Computed values

Compound, Space group, System, Method, Remark, Result, experimental value
orthorhombic SiH4, Cmcm, -, DFT-PBEsol, -, ΔE_f 0.36 eV per atom, -
tetragonal SiGe, I-4m2, -2.4% biaxial (001) strain at constant perpendicular cell length, DFT-PBEsol, doubtful: the gap is so narrow that the bands may be inverted, average electron effective mass 0.26 m_0, -
Zn4As2S, P4/mmm, -, MACE-MPA-0 (machine-learned potential), -, cell volume per atom 20.0 Å³/atom, -
orthorhombic yttrium scandium indium nitride YSc2In2N5, Amm2, -, SCAN, doubtful, hole eff. mass (directional harmonic avg.) 0.379 m_0, -
trigonal MoSiC2, P3m1, +3% axial strain along [0001] at fixed cross-section, DFT-PBEsol, without LO-TO splitting, maximum zone-center phonon frequency (no LO-TO splitting) 763 cm^-1, -
HfTiS2Se2, -, "freestanding sheet, -0.8% equibiaxial in-plane strain", revTPSS, doubtful: the gap is so narrow that the bands may be crossed or inverted, calculated minimum direct band gap 0.132 eV, -
TiN, Fm-3m, on the lattice of ScN, DFT-PBEsol, -, calculated band gap E_g 0.00 eV, "unstrained TiN (rock-salt (B1), Fm-3m): band gap = 0 eV (a metal, no gap)"
trigonal hafnium tungsten zirconium carbide Hf3W3Zr2C4, P3m1, -, SCAN, -, density of states within about 0.4 eV of the Fermi energy 0.607 states/eV per atom, -
rhombohedral Li2TaSbO6, R3, -, PW91, doubtful: it includes the strain energy of another functional's geometry, ΔE_f -2.21 eV per atom, -
tetragonal VTiCN, P4/mmm, -, DFT (LDA), -, density of states within about 0.2 eV of the Fermi energy 0.512 states/eV per atom; mean Fermi velocity ⟨v_F⟩ 5.080 10⁵ m/s; VRH shear modulus G 224.0 GPa; E_VRH 547.3 GPa; elastic tensor component C11 581.7 GPa; elastic tensor component C12 233.7 GPa, -
tetragonal Rb3HI2, P4/mmm, -, PBE+D3(BJ), -, calculated band gap E_g 3.22 eV, -
orthorhombic Mo3Co intermetallic, Cmmm, -, revPBE, -, density of states within about 0.2 eV of the Fermi energy 0.704 states/eV per atom; mean Fermi velocity ⟨v_F⟩ 4.354 10⁵ m/s, -
rock salt ScS, -, under biaxial strain of +2% in the (001) plane, DFT (LDA), -, "density of states within about 0.2 eV of the Fermi energy 0.515 states/eV per atom; mean Fermi velocity ⟨v_F⟩ 7.312 10⁵ m/s; ΔE vs. the undeformed cell 12.12 meV/atom; average in-plane normal stress (+ tensile, − compressive) 5.557 GPa", -
AgCuAl2, P-6m2, -, EAM (force field), doubtful: it relaxed to a cell whose proportions differ from the given one's by over 8%, cell volume per atom 15.6 Å³/atom, -
rhombohedral indium gallium oxide InGaO3, R3c, under biaxial strain of +0.8% in the (11-20) plane, DFT (r2SCAN), -, "ΔE vs. the undeformed cell 1.165 meV/atom; average in-plane normal stress (+ tensile, − compressive) 2.315 GPa", -
orthorhombic cobalt manganese boride CoMn3B2, Fmm2, -, MACE-MPA-0 (machine-learned potential), -, incompressibility 223 GPa, -
cubic Ag2O, Pn-3m, -, DFT-PBEsol, -, lowest Γ-point phonon frequency excluding acoustic modes (imaginary reported as negative) 41.73 cm^-1, -
gallium sulfide GaS, -, "freestanding sheet, uniaxial ΔL/L_0 = +6% along the in-plane direction orthogonal to a shortest lattice vector", DFT-PBEsol, -, lowest Γ-point phonon frequency excluding acoustic modes (imaginary reported as negative) 62.27 cm^-1, -
tetragonal magnesium titanium manganese oxide Mg2TiMnO6, P4/mmm, -, DFT-PBEsol, not the ground state, maximum site-projected spin moment 2.568 Bohr magnetons, -
zirconium tin telluride ZrSnTe4, -, freestanding sheet, DFT-PBE, -, density of states within about 0.2 eV of the Fermi energy 0.323 states/eV per atom, -
cubic Si5Ge3, P-43m, -, DFT-PBE, without LO-TO splitting, maximum zone-center phonon frequency (no LO-TO splitting) 454 cm^-1, -
cubic Pd2AgCu intermetallic, Fm-3m, -, PET-OMat-S (machine-learned potential), -, VRH shear modulus G 25.17 GPa; E_VRH 71.02 GPa; elastic tensor component C11 137.2 GPa; elastic tensor component C12 129.7 GPa; elastic tensor component C44 67.01 GPa; isotropic Poisson ratio (VRH) 0.410, -
tetragonal HfSnGe2O8, I-4, -1.6% axial strain in the [001] direction, SevenNet-l3i5 (machine-learned potential), -, cell volume per atom 10.6 Å³/atom, -
monoclinic Sn4SSe7, C2, -, SevenNet-l3i5 (machine-learned potential), -, cell volume per atom 34.0 Å³/atom, -
cubic calcium vanadium oxide Ca3VO4, Pm-3m, -, DFT-PBEsol, -, cell volume per atom 12.4 Å³/atom, -
Hf2WTiO8, C2/m, +1.6% biaxial strain in the (010) plane, DFT-PBEsol, doubtful, density of states within about 0.4 eV of the Fermi energy 0.513 states/eV per atom, -
yuanjiangite (AuSn), -, +1% axial strain in the [11-20] direction, WC, -, calculated band gap E_g 0.00 eV, "unstrained AuSn (B8_1, P63/mmc): band gap = 0 eV (a metal, no gap)"
rhombohedral K, R-3m, -, SevenNet-l3i5 (machine-learned potential), -, ΔE vs. BCC -4.73 meV/atom, -
orthorhombic tantalum titanium cobalt silicide TaTi2CoSi4, Pmmm, -, DFT-PBE, -, ΔE_f -0.35 eV per atom, -
orthorhombic cadmium zinc oxide CdZn3O4, Amm2, under biaxial strain of +3% in the (001) plane, SevenNet-l3i5+D3(BJ) (machine-learned potential), without LO-TO splitting, maximum zone-center phonon frequency (no LO-TO splitting) 524 cm^-1, -
Pd, -, -, DFT-PBEsol, -, incompressibility 206 GPa, "bulk modulus = 195.4 GPa (0 K, low-temperature limit)"
tetragonal tantalum silicide TaSi2, I4/mmm, -, SevenNet-0 (machine-learned potential), -, cell volume per atom 15.0 Å³/atom, TaSi2 (P6422): volume = 14.47 Å³/atom (diffraction)